Calculated properties

compound	space group	case	method	remark	atomic volume [Å^3/atom]	observed
Hg₂Cd₂S₂TeSe	Cm	atomic ordering with Cm symmetry	DFT-PBEsol	-	28	-
Cu₂InGaSe₄	I-4	-	PET-OMAD-S (machine-learned potential)	-	24	-
C₃H₂₀Cl₂N₂O₅Pt	P-1	pressurized to 0.5 GPa	rVV10	-	9	C3H20Cl2N2O5Pt (P-1) at ambient pressure: volume 9.32 Å³/atom (150 K, diffraction)
Mn₃GeSn₂	P6/mmm	↑↓↑↓ spin stacking of (0001) planes	TPSS	-	17	-
N-Nb2O5	C2/m	-1.2% biaxial strain in the (001) plane	DFT-HSE06	-	14	unstrained Nb2O5 (C2/c): volume 11.91 Å³/atom (diffraction)
LaHgGa	P6₃/mmc	-	r²SCAN+D3(BJ)	-	25	-
Y₄P₃Bi	Pm-3m	pressurized to 2 GPa	SOGGA	-	23	-
Ca3Ag2Sn	P4/mmm	-	DFT (LDA)	-	24	-
MnCuCo₄Sn₂	P4/mmm	(001) plane strained biaxially by +0.75%	DFT-PBEsol	-	13	-
Sr₃Ga₂SnGe	Imm2	-	DFT-PBEsol	-	28	-
V₃Se₄Te₂	P3m1	↑↓↑↓ spin stacking of (11-20) planes	rev-vdW-DF2	doubtful: the cells may differ in a second way, such as a distortion that only some of them made, so their differences needn't come from the stated change	21	-
Hf₂TiPd₂Ni₂Bi₄	Pm	pressurized to 8 GPa	DFT-r2SCAN	-	19	-